{"compound": "Hf1 O4 Sn1", "space_group": "Pmmm", "system": "Cl_O center (next to 1 Hf and 2 Sn), dopant: Cl, 12.5%", "method": "TASK", "theoretical max. energy gap near EF [eV]": 1.552, "theoretical energy gap between occupied and unoccupied states [eV]": 0.000}
{"compound": "Ruddlesden-Popper Sr₂TiO₄", "system": "Ca_Sr center, sublattice concentration 1/10", "experimental value": "undoped Sr2TiO4 (I4/mmm): band gap 3.25 eV (powder, photoelectrochemical photocurrent spectrum)", "method": "DFT-PBEsol", "theoretical max. energy gap near EF [eV]": 1.967, "theoretical energy gap between occupied and unoccupied states [eV]": 1.967}
{"compound": "InGaSTe", "space_group": "R3m", "method": "DFT (LDA)", "remark": "doubtful: it includes the strain energy of another functional's geometry", "formation energy per atom [eV atom⁻¹]": -0.4}
{"compound": "Ba1 Si1 Te3", "space_group": "P1̄", "method": "PET-OMAD-S (machine-learned potential)", "shear modulus (VRH average) [GPa]": 8.36, "Young's modulus (Voigt–Reuss–Hill average) [GPa]": 21.18, "Poisson's ratio from the Hill-averaged bulk and shear moduli": 0.268, "polycrystalline longitudinal sound velocity [km/s]": 2.246, "polycrystalline shear wave velocity [km/s]": 1.265, "ΘD (elastic) [K]": 128.3}
{"compound": "Rb2TaF2Br4", "space_group": "C2/m", "system": "(110) surface, 11.9 Å film", "method": "HSE03+SOC", "electronic density of states near the Fermi level (within about 0.2 eV) [states/eV per atom]": 0.526}
{"compound": "Nb3N2", "space_group": "R-3c", "system": "neutral Nb vacancy, 40-atom cell", "method": "OFR2", "electronic density of states near the Fermi level (within about 0.4 eV) [states/eV per atom]": 0.392}
{"compound": "Ca2 Cu1 Ni1", "space_group": "R3m", "method": "MACE-MPA-0 (machine-learned potential)", "bulk modulus [GPa]": 24}
{"compound": "F1 Mo1 O4 Sc1", "space_group": "C2/m", "method": "DFT (r2SCAN)", "remark": "doubtful", "electron band mass [m_0]": 1.76}